According to r2SCAN meta-GGA, BaSbF₅ (space group Pbcm) has a (∂E_g/∂T)_V at 300 K of -1.60 meV/K, an electron-phonon zero-point renormalization of the band gap (fixed lattice) of -649 meV and a phonon-induced band gap shift at 300 K (fixed lattice, including zero-point motion) of -927 meV.
At the r2SCAN meta-GGA level, calcium tetraborate (space group Pmn2₁) shows a slope of E_g(T) at T = 300 K of -0.85 meV/K, a ΔE_g(ZPR) of -919 meV, a total bandgap shift (zero-point + thermal) at 300 K of -1067 meV, a temperature-induced bandgap shift from 0 K to 300 K of -148 meV and an average electronic permittivity ε_el of 3.00.
According to r2SCAN meta-GGA, CuAl5Se8 (space group C2) has a (∂E_g/∂T)_V at 300 K of -0.49 meV/K, an electron-phonon zero-point renormalization of the band gap (fixed lattice) of -114 meV and a phonon-induced band gap shift at 300 K (fixed lattice, including zero-point motion) of -215 meV.
According to r2SCAN meta-GGA, Sc₂TiO₅ (space group Cmc2₁) has a dE_g/dT due to thermal expansion at 300 K of -0.04 meV/K, a thermal-expansion term of the zero-point band-gap renormalisation of -17 meV and a ΔE_g(300 K) from thermal expansion (incl. zero-point) of -22 meV.
At the r2SCAN meta-GGA level, Ba₂(BO₃)I (space group P3̄m1) shows a (∂E_g/∂T)_V at 300 K of -0.98 meV/K, an electron-phonon zero-point renormalization of the band gap (fixed lattice) of -374 meV and a phonon-induced band gap shift at 300 K (fixed lattice, including zero-point motion) of -576 meV.
At the r2SCAN meta-GGA level, LaSnSbO₆ (space group P312) shows a slope of E_g(T) at T = 300 K of -1.15 meV/K, a ΔE_g(ZPR) of -607 meV, a total bandgap shift (zero-point + thermal) at 300 K of -812 meV, a temperature-induced bandgap shift from 0 K to 300 K of -205 meV and an average electronic permittivity ε_el of 3.70.
According to r2SCAN meta-GGA, rock-salt magnesia has a dE_g/dT due to thermal expansion at 300 K of -0.34 meV/K, a thermal-expansion term of the zero-point band-gap renormalisation of -120 meV and a ΔE_g(300 K) from thermal expansion (incl. zero-point) of -171 meV.
At the r2SCAN meta-GGA level, chalcopyrite InAlAs₂ shows a dE_g/dT due to thermal expansion at 300 K of -0.08 meV/K, a thermal-expansion term of the zero-point band-gap renormalisation of -26 meV and a ΔE_g(300 K) from thermal expansion (incl. zero-point) of -35 meV.
According to r2SCAN meta-GGA, Li₄Ta₃NbO₁₂ (space group R3) has a (∂E_g/∂T)_V at 300 K of -0.96 meV/K, an electron-phonon zero-point renormalization of the band gap (fixed lattice) of -664 meV and a phonon-induced band gap shift at 300 K (fixed lattice, including zero-point motion) of -829 meV.
At the r2SCAN meta-GGA level, chalcopyrite ZnSiP2 (space group I-42d) shows a dE_g/dT due to thermal expansion at 300 K of -0.02 meV/K, a thermal-expansion term of the zero-point band-gap renormalisation of 7 meV and a ΔE_g(300 K) from thermal expansion (incl. zero-point) of -1 meV.
At the r2SCAN meta-GGA level, wurtz-stannite Ag₂CdSiS₄ shows a slope of E_g(T) at T = 300 K of -0.45 meV/K, a ΔE_g(ZPR) of -114 meV, a total bandgap shift (zero-point + thermal) at 300 K of -203 meV, a temperature-induced bandgap shift from 0 K to 300 K of -89 meV and an average electronic permittivity ε_el of 5.80.
According to r2SCAN meta-GGA, InGaAs₂ (space group I4̄2d) has a slope of E_g(T) at T = 300 K of -0.30 meV/K, a ΔE_g(ZPR) of -50 meV, a total bandgap shift (zero-point + thermal) at 300 K of -109 meV, a temperature-induced bandgap shift from 0 K to 300 K of -59 meV and an average electronic permittivity ε_el of 12.20.
According to r2SCAN meta-GGA, zinc metatitanate (space group Cmc2₁) has a (∂E_g/∂T)_V at 300 K of -0.70 meV/K, an electron-phonon zero-point renormalization of the band gap (fixed lattice) of -604 meV and a phonon-induced band gap shift at 300 K (fixed lattice, including zero-point motion) of -713 meV.
At the r2SCAN meta-GGA level, Mg₃MoN₄ (space group Pmn2₁) shows a dE_g/dT due to thermal expansion at 300 K of -0.04 meV/K, a thermal-expansion term of the zero-point band-gap renormalisation of -21 meV and a ΔE_g(300 K) from thermal expansion (incl. zero-point) of -26 meV.
At the r2SCAN meta-GGA level, germanium-I shows a (∂E_g/∂T)_V at 300 K of -0.19 meV/K, an electron-phonon zero-point renormalization of the band gap (fixed lattice) of -25 meV and a phonon-induced band gap shift at 300 K (fixed lattice, including zero-point motion) of -67 meV.
According to r2SCAN meta-GGA, Zn4SeS3 (space group P-43m) has a slope of E_g(T) at T = 300 K of -0.46 meV/K, a ΔE_g(ZPR) of -112 meV, a total bandgap shift (zero-point + thermal) at 300 K of -199 meV, a temperature-induced bandgap shift from 0 K to 300 K of -87 meV and an average electronic permittivity ε_el of 5.70.
At the r2SCAN meta-GGA level, Cd₄SeS₃ (space group Pmn2₁) shows a (∂E_g/∂T)_V at 300 K of -0.37 meV/K, an electron-phonon zero-point renormalization of the band gap (fixed lattice) of -80 meV and a phonon-induced band gap shift at 300 K (fixed lattice, including zero-point motion) of -161 meV.
According to r2SCAN meta-GGA, Mo2Se3S (space group P3m1) has a (∂E_g/∂T)_V at 300 K of -0.19 meV/K, an electron-phonon zero-point renormalization of the band gap (fixed lattice) of -34 meV and a phonon-induced band gap shift at 300 K (fixed lattice, including zero-point motion) of -70 meV.
At the r2SCAN meta-GGA level, Ge₄SeS₃ (space group P1̄) shows a (∂E_g/∂T)_V at 300 K of -0.24 meV/K, an electron-phonon zero-point renormalization of the band gap (fixed lattice) of -66 meV and a phonon-induced band gap shift at 300 K (fixed lattice, including zero-point motion) of -110 meV.
According to r2SCAN meta-GGA, Hf3ZrO8 (space group P1) has a dE_g/dT due to thermal expansion at 300 K of -0.04 meV/K, a thermal-expansion term of the zero-point band-gap renormalisation of -16 meV and a ΔE_g(300 K) from thermal expansion (incl. zero-point) of -23 meV.
According to r2SCAN meta-GGA, beta-gallium(III) oxide (space group C2/m) has a (∂E_g/∂T)_V at 300 K of -0.64 meV/K, an electron-phonon zero-point renormalization of the band gap (fixed lattice) of -480 meV and a phonon-induced band gap shift at 300 K (fixed lattice, including zero-point motion) of -579 meV.
At the r2SCAN meta-GGA level, spinel zinc gallate (space group Fd3̄m) shows a slope of E_g(T) at T = 300 K of -0.61 meV/K, a ΔE_g(ZPR) of -446 meV, a total bandgap shift (zero-point + thermal) at 300 K of -533 meV, a temperature-induced bandgap shift from 0 K to 300 K of -87 meV and an average electronic permittivity ε_el of 3.80. Experiment gives it an electronic permittivity of 3.78 (single crystal, infrared ellipsometry).
According to r2SCAN meta-GGA, antifluorite Mg2Ge (space group Fm-3m) has a slope of E_g(T) at T = 300 K of -0.13 meV/K, a ΔE_g(ZPR) of -32 meV, a total bandgap shift (zero-point + thermal) at 300 K of -57 meV, a temperature-induced bandgap shift from 0 K to 300 K of -25 meV and an average electronic permittivity ε_el of 13.00. In experiments on it, the electronic permittivity is 13.9.
At the r2SCAN meta-GGA level, MgInAlF6 (space group P312) shows a dE_g/dT due to thermal expansion at 300 K of 0.12 meV/K, a thermal-expansion term of the zero-point band-gap renormalisation of 29 meV and a ΔE_g(300 K) from thermal expansion (incl. zero-point) of 54 meV.
At the r2SCAN meta-GGA level, chalcopyrite BeSnP₂ shows a slope of E_g(T) at T = 300 K of -0.26 meV/K, a ΔE_g(ZPR) of -66 meV, a total bandgap shift (zero-point + thermal) at 300 K of -115 meV, a temperature-induced bandgap shift from 0 K to 300 K of -49 meV and an average electronic permittivity ε_el of 9.80.
According to r2SCAN meta-GGA, Cu2Ga2TeS3 (space group C2) has a (∂E_g/∂T)_V at 300 K of -0.16 meV/K, an electron-phonon zero-point renormalization of the band gap (fixed lattice) of -46 meV and a phonon-induced band gap shift at 300 K (fixed lattice, including zero-point motion) of -75 meV.
At the r2SCAN meta-GGA level, Ca₂HfO₄ (space group Pbam) shows a slope of E_g(T) at T = 300 K of -0.76 meV/K, a ΔE_g(ZPR) of -520 meV, a total bandgap shift (zero-point + thermal) at 300 K of -636 meV, a temperature-induced bandgap shift from 0 K to 300 K of -116 meV and an average electronic permittivity ε_el of 3.70.
At the r2SCAN meta-GGA level, chalcopyrite zinc silicon arsenide shows a (∂E_g/∂T)_V at 300 K of -0.32 meV/K, an electron-phonon zero-point renormalization of the band gap (fixed lattice) of -56 meV and a phonon-induced band gap shift at 300 K (fixed lattice, including zero-point motion) of -122 meV.
According to r2SCAN meta-GGA, clinopyroxene zinc metasilicate (space group C2/c) has a (∂E_g/∂T)_V at 300 K of -0.85 meV/K, an electron-phonon zero-point renormalization of the band gap (fixed lattice) of -564 meV and a phonon-induced band gap shift at 300 K (fixed lattice, including zero-point motion) of -708 meV.
At the r2SCAN meta-GGA level, orthorhombic-I HfO2 (space group Pbca) shows a dE_g/dT due to thermal expansion at 300 K of -0.09 meV/K, a thermal-expansion term of the zero-point band-gap renormalisation of -29 meV and a ΔE_g(300 K) from thermal expansion (incl. zero-point) of -43 meV.
According to r2SCAN meta-GGA, 3R-copper indium oxide has a (∂E_g/∂T)_V at 300 K of -0.38 meV/K, an electron-phonon zero-point renormalization of the band gap (fixed lattice) of -199 meV and a phonon-induced band gap shift at 300 K (fixed lattice, including zero-point motion) of -273 meV.
At the r2SCAN meta-GGA level, FeAl3 (space group P42/mnm) shows a dE_g/dT due to thermal expansion at 300 K of 0.05 meV/K, a thermal-expansion term of the zero-point band-gap renormalisation of 11 meV and a ΔE_g(300 K) from thermal expansion (incl. zero-point) of 19 meV.